DFT results

Within MACE-MPA-0 (machine-learned potential), SnSiO4 in C2221, orthorhombic (+2% biaxial strain in the (001) plane) is found to have a volume of 18.4 Å³ per atom. Within SevenNet-l3i5 (machine-learned potential), ZnTe is found to have a shear modulus (Hill average) of 19.30 GPa, a Young's modulus (Hill average) of 50.71 GPa, an elastic constant C11 of 59.89 GPa, an elastic constant C12 of 38.23 GPa and an elastic constant C44 of 28.40 GPa. When it is measured, the shear modulus is 23.5 GPa, the Young's modulus is 61.1 GPa, the C11 is 72.2 GPa (cubic), the C12 is 42.3 GPa and the C44 is 31.2 GPa (cubic). AlGaAs2 in P3m1, trigonal (P3m1 order with 50% unlike pairs) was studied in r2SCAN+D3(BJ), where its energy relative to the P3m1 order with 33% unlike pairs equals 0.710 meV/atom. tetragonal rutile VO2 was studied in LDA (remark: doubtful), where its volume equals 9.3 Å³ per atom. When it is measured, the volume is 9.77 Å³/atom (diffraction). Mg2ZnSTe2 in P3m1 was studied in PBEsol, where its mean electron mass equals 0.15 electron masses. Within PBEsol, 8H-SiC in P63mc (+3% biaxial strain in the (0001) plane) is found to have a lattice constant a of 3.172 Å, a lattice constant c of 20.02 Å, a density of 3.054 g/cm³, a mean distance to the nearest neighbour of 1.894 Å, a shortest distance from C to its first shell of neighbours of 1.892 Å and a longest distance from C to its first shell of neighbours of 1.931 Å. When unstrained SiC (8H, P63mc) is measured, a = 3.078, c = 20.108 Å. When unstrained SiC (α (mainly 6H), P63mc) is measured, the density is 3216 kg/m³ (ceramic, hot-pressed, Al-based sintering aid). Within r2SCAN+SOC, HfSn2 in P6222 (+2.4% biaxial strain in the (0001) plane) (remark: doubtful) is found to have an energy relative to the unstrained cell of 16.93 meV/atom. ZrTi2VC4 in Pmmm (-3.6% biaxial strain in the (001) plane) was studied in PBEsol, where its density of states within about 0.2 eV of the Fermi level equals 0.305 states/eV per atom. Within r2SCAN, a free-standing 2D crystal of WS2 (-0.5% uniaxial strain along a shortest lattice vector) (remark: without LO-TO splitting) is found to have a top optical phonon of 437 cm⁻¹. Within PBEsol, Ti2CO in R-3m, rhombohedral (+1% biaxial strain in the (11-20) plane) is found to have a density of states within about 0.2 eV of the Fermi level of 0.421 states/eV per atom, an energy relative to the unstrained cell of 2.834 meV/atom and a mean in-plane stress, positive in tension of 4.690 GPa. ZrCo6SiGe5 in P6mm, hexagonal (at 10 GPa) was studied in PBE, where its volume equals 12.5 Å³ per atom. SnTiSr2O6 in I4/m, tetragonal was studied in PBE (remark: doubtful: it includes the strain energy of another functional's geometry), where its energy of formation equals -2.68 eV per atom. A free-standing 2D crystal of Cd2ClBr3 was studied in PBEsol, where its electron affinity equals 3.63 eV. AlSc2N3 in P-3m1, trigonal (+3% uniaxial strain along [1-100]) was studied in MACE-MPA-0 (machine-learned potential), where its lowest optical phonon at the zone centre (negative if imaginary) equals 153.6 cm⁻¹. A sheet of TaSnS3Se (+4% biaxial strain in its plane) was studied in PBE, where its density of states within about 0.2 eV of the Fermi level equals 0.329 states/eV per atom. Within PBEsol, NiCoFe2 in Pmmm, orthorhombic (+2% biaxial strain in the (001) plane) is found to have a net moment of 1.53 μB per atom. Within PBE, SnCdCu2O4 in C2/m, monoclinic (-1.5% biaxial strain in the (001) plane) is found to have an energy relative to the unstrained cell of 4.718 meV/atom and a mean in-plane stress, positive in tension of -3.208 GPa. A free-standing 2D crystal of TiSe2 (on the lattice of TiS2) was studied in HSEsol, where its computed band gap equals 0.75 eV. Ge3Si in R3m, rhombohedral (+1.2% biaxial strain in the (11-20) plane) was studied in SevenNet-0 (machine-learned potential) (remark: without LO-TO splitting), where its top optical phonon equals 315 cm⁻¹. Within r2SCAN+rVV10, wurtzite HgSe is found to have a volume of 29.3 Å³ per atom. When HgSe (F-43m) is measured, the volume is 28.15 Å³/atom (diffraction). Within LDA, SnO in F-43m is found to have a volume of 18.8 Å³ per atom. When SnO (P4/nmm) is measured, the volume is 18.13 Å³/atom (296 K, diffraction). WNb2CN2 in C2 was studied in PBEsol, where its mean distance from the W site to its 6 nearest neighbours equals 2.204 Å. SnMg2GeO6 in R3, rhombohedral was studied in rigid-ion Morse (force field), where its bulk modulus equals 165 GPa. A free-standing 2D crystal of BiSb3S6 was studied in GLLB-SC, where its mean electron mass equals 0.24 electron masses.